- GeSb2Se4, neutral Se on the Ge site in a sheet, 28-atom cell: DFT (r2SCAN) (remark: doubtful) IP 4.77 eV
- NbW (Cmmm), (100) surface, 11.2 Å film: DFT (PBE) density of states within about 0.2 eV of the Fermi energy 1.177 states/eV per atom
- alpha-zirconium monosilicide, (100) surface, 3.5 Å film: DFT (PBEsol) average nearest-neighbor distance 2.545 Å, slab thickness d between the centres of the outermost atoms 1.997 Å, shortest interatomic distance 2.454 Å
- cubic gallium(III) nitride, Al incorporated on the Ga sublattice, 1 in 16: PBE0 computed maximum bandgap in the neighbourhood of the Fermi energy 3.865 eV, computed energy gap between occupied and unoccupied states 3.865 eV; vs experimental value: undoped GaN (zincblende, F-43m): band gap = 3.27 eV (direct)
- rhombohedral NdNaS2 (R-3m, No. 166): DFT (r2SCAN) total magnetic moment per atom 0.75 μB/atom
- orthorhombic bismuth antimonate (BiSbO4) (Cmmm, No. 65), (010) surface, 3.7 Å film: DFT (PBE) CBM depth below vacuum 5.53 eV
- monoclinic TaGeSi (C2, No. 5), (001) surface, 6.7 Å film: DFT (PBEsol) vacuum work function 4.31 eV
- fluorite calcium fluoride: DFT (LDA) computed energy gap 7.42 eV; vs experimental value: band gap = 12.2 eV (fluorite, low temperature)
- monoclinic H6AlO4Cl (C2/c, No. 15): RPBE computed maximum bandgap in the neighbourhood of the Fermi energy 5.479 eV, computed energy gap between occupied and unoccupied states 5.479 eV
- trigonal Cd2AsI (P3m1, No. 156): DFT (LDA) (remark: without LO-TO splitting) ω_max(Γ) 219 cm-1
- rhombohedral NbZr2Hf2N5 (R3m, No. 160), O incorporated on the N sublattice (next to 3 Hf and 3 Nb), 1 in 20: r²SCAN+D3(BJ) density of states within about 0.4 eV of the Fermi energy 0.298 states/eV per atom
- trigonal Al2Nb3Ti3C4 (P-3m1, No. 164): DFT (PBEsol) (remark: doubtful: it includes the strain energy of another functional's geometry) formation enthalpy -0.74 eV/atom
- FeB-type YNi (Pnma), (010) surface, 8.1 Å film: DFT (PBEsol) average nearest-neighbor distance 2.545 Å, slab thickness d between the centres of the outermost atoms 6.008 Å, shortest interatomic distance 2.349 Å
- tetragonal Ti2ZrHfN4 (I-4m2, No. 119), vanadium incorporated on the Ti sublattice (site 2 of 2), 1 in 8: PET-OMat-S (machine-learned potential) ΔE_sub 1.59 eV
- monoclinic SnSiO4 (Pc, No. 7), (010) surface, 16.0 Å film: DFT (r2SCAN) IP 8.69 eV
- triclinic Ga2AlAs2Sb (P1, No. 1): PET-OMat-S+D3(BJ) (machine-learned potential) mean atomic volume 24.8 Å3/atom
- orthorhombic GaInPSb (Pmm2, No. 25), neutral In on the P site, 32-atom cell, from the pure elements: DFT (PBEsol) formation energy E_f 1.44 eV
- rhombohedral chromium trichloride (R-3, No. 148), sheet, 1 layer: PBE+D2 total magnetic moment per atom 0.75 μB/atom
- rock-salt strontia, (001) surface, 7.8 Å film: DFT (PBEsol) (remark: doubtful: it includes the strain energy of another functional's geometry) γ_surf 0.62 J m-2
- stishovite (SiO2) (P42/mnm), (110) surface, 11.9 Å film: PBE+D3 computed energy gap 3.97 eV; vs experimental value: bulk SiO2 (P42/mnm): optical gap = 8.75 eV (single crystal, 290 K, optical absorption threshold)
- orthorhombic Si2CN4 (Aea2, No. 41): PBE0@PBE computed energy gap 6.48 eV
- BiSbTe2Se (R3m): PBE+D3(BJ) mean atomic volume 30.6 Å3/atom
- boron nitride (BN), Si incorporated on the B sublattice in a sheet, 1 in 16: DFT (PBE) (remark: doubtful) CBM depth below vacuum 2.91 eV
- monoclinic Pd3Co4 (C2/m, No. 12): DFT (PBEsol) a 11.01 Å, lattice parameter b 2.627 Å, unit cell dimension c 6.366 Å, theoretical density 10.60 g/cc, average nearest-neighbor distance 2.461 Å, lattice angle β of the conventional cell 109.2 °